| compound | space group | case | method | remark | result | measured |
|---|---|---|---|---|---|---|
| Cu$_{3}$As (tricopper arsenide) | Pm$\bar{3}$m | - | SCAN | - | mean atomic volume 12.4 Å³ per atom | Cu3As (P-3c1): volume = 13.48 Å³/atom (diffraction) |
| Ti$_{3}$Co$_{3}$GeSi$_{2}$ | P$\bar{6}$2m | - | DFT (PBEsol) | doubtful: it includes the strain energy of another functional's geometry | E$_{f}$ -0.78 eV atom⁻¹ | - |
| NaAgH$_{2}$O$_{2}$ | Pma2 | +2.4% equibiaxial strain in (010) | DFT (PBEsol) | - | energy relative to the unstrained structure 1.835 meV atom⁻¹; average in-plane stress (tensile positive) 1.417 GPa | - |
| NbO$_{2}$ (niobium dioxide) | I4$_{1}$/amd | -1.5% (001) biaxial strain, out-of-plane dimension fixed | SevenNet-l3i5 (machine-learned potential) | - | energy relative to the unstrained structure 10.20 meV atom⁻¹; average in-plane stress (tensile positive) -9.210 GPa | - |
| Ti2PtSe2Te4 | P3m1 | -4.5% uniaxial strain along [11-20] | LAK | - | DOS near E$_{F}$ (about ±0.2 eV) 0.352 states/eV per atom | - |
| TaHf2S4Se2 | P-3m1 | - | DFT-LDA | doubtful: it includes the strain energy of another functional's geometry | E$_{f}$ -1.36 eV atom⁻¹ | - |
| ScVTe$_{10}$ | - | freestanding sheet, biaxially strained in plane by -0.8% | DFT (PBE) | doubtful | workfunction 4.73 eV | - |
| AuCdIn$_{8}$ | C222 | - | r2SCAN meta-GGA | - | DOS near E$_{F}$ (about ±0.2 eV) 0.428 states/eV per atom | - |
| CsRbI2 | P-3m1 | - | DFT (PBE) | - | mean atomic volume 56.4 Å³ per atom | - |
| Co$_{2}$NiSi$_{6}$ | Fmmm | - | MACE-MPA-0 (machine-learned potential) | - | mean atomic volume 13.1 Å³ per atom | - |
| ScGe$_{2}$SbS$_{5}$ | - | freestanding sheet, biaxially strained in plane by +1% | HSE06 hybrid DFT | - | calculated electronic band gap 1.18 eV | - |
| Al$_{6}$P$_{5}$As | P$\bar{4}$m2 | pressure: 4 GPa | PET-OMat-S (machine-learned potential) | - | mean atomic volume 20.3 Å³ per atom | - |
| Al$_{5}$PAs$_{4}$ | R3m | - | SevenNet-0+D3(BJ) (machine-learned potential) | - | bulk modulus B 79 GPa | - |
| PdIn | P-3m1 | - | DFT (PBE) | - | calculated electronic band gap 0.00 eV | PdIn (B2, Pm-3m): band gap = 0 eV (a metal, no gap) |
| GeSi$_{3}$ | P2$_{1}$/m | - | GFN1-xTB (tight binding) | - | mean atomic volume 22.5 Å³ per atom | - |
| Ba$_{3}$SrTa$_{2}$O$_{9}$ | P$\bar{3}$m1 | - | DFT (PBEsol) | - | effective mass of electrons 0.68 mₑ | - |
| Al$_{6}$N$_{5}$P | P3m1 | - | DFT (PBE) | - | mean atomic volume 12.0 Å³ per atom | - |
| ZrTi6N7 | C2/m | -0.8% biaxial strain in the (001) plane | optB88-vdW | - | DOS near E$_{F}$ (about ±0.4 eV) 0.413 states/eV per atom | - |
| Ti$_{2}$SiGeO$_{8}$ | Imm2 | - | r2SCAN meta-GGA | - | calculated electronic band gap 1.93 eV | - |
| LaAgTi2O6 | P4/mmm | +1.2% biaxial strain in the (001) plane | DFT (PBEsol) | - | calculated electronic band gap 1.79 eV | - |
| Ag$_{3}$NbSe$_{4}$ | P$\bar{4}$2m | - | DFT (PBEsol) | - | calculated electronic band gap 0.69 eV | - |
| GaB$_{3}$N$_{2}$P$_{2}$ | Pmm2 | - | r2SCAN meta-GGA | doubtful: it includes the strain energy of another functional's geometry | E$_{f}$ -0.12 eV atom⁻¹ | - |
| IrRh | P4/mmm | -0.75% equibiaxial strain in (001) | PET-OMAD-S (machine-learned potential) | - | energy relative to the unstrained structure 3.256 meV atom⁻¹; average in-plane stress (tensile positive) -5.023 GPa | - |
| ZnSiN$_{2}$ (zinc silicon nitride) | P3m1 | pressure: 5 GPa | PBE0@PBE | - | calculated electronic band gap 3.14 eV | - |
| B2 AuMg | Pm$\bar{3}$m | - | DFT (PBEsol) | - | mean atomic volume 17.3 Å³ per atom | volume = 17.48 Å³/atom (diffraction) |
| pyrite-type germanium oxide | - | - | DFT (PBEsol) | - | ν$_{H}$ 0.251; longitudinal sound velocity v$_{l}$ (polycrystalline) 8.341 km/s; transverse elastic wave velocity in the polycrystal 4.810 km/s; Debye temperature derived from elastic moduli 772.7 K | GeO2 (amorphous): Poisson's ratio = 0.192; GeO2 (rutile, P42/mnm): longitudinal speed of sound = 8.56 km/s (298 K), transverse speed of sound = 4.9 km/s (298 K), Debye temperature = 773.3 K (293 K, from elastic constants, Hill average of single-crystal elastic constants, ultrasonic pulse) |
| GeZrO$_{4}$ | P$\bar{4}$m2 | - | HSE06@PBE | - | calculated electronic band gap 2.30 eV | - |
| MnFe$_{2}$Pt$_{2}$Ni$_{7}$ | Pmmm | uniaxial [001] strain of +2% | PET-OMat-S (machine-learned potential) | - | energy relative to the unstrained structure 2.288 meV atom⁻¹; tension-positive uniaxial stress 3.120 GPa | - |
| InAl$_{5}$N$_{6}$ | Cm | -1.2% equibiaxial strain in (100) | r2SCAN meta-GGA | - | calculated electronic band gap 3.19 eV | - |
| Al5GaP6 | P31m | - | DFT (PBE) | - | Debye temperature derived from elastic moduli 507.8 K | - |
| MoPAs | Cm | +0.8% uniaxial strain along [100] | r2SCAN meta-GGA | - | DOS near E$_{F}$ (about ±0.2 eV) 0.269 states/eV per atom; energy relative to the unstrained structure 0.964 meV atom⁻¹; tension-positive uniaxial stress 2.509 GPa | - |
| Ti$_{4}$CN$_{3}$ | Pm$\bar{3}$m | pressure: 5 GPa | BLYP | - | DOS near E$_{F}$ (about ±0.2 eV) 0.405 states/eV per atom | - |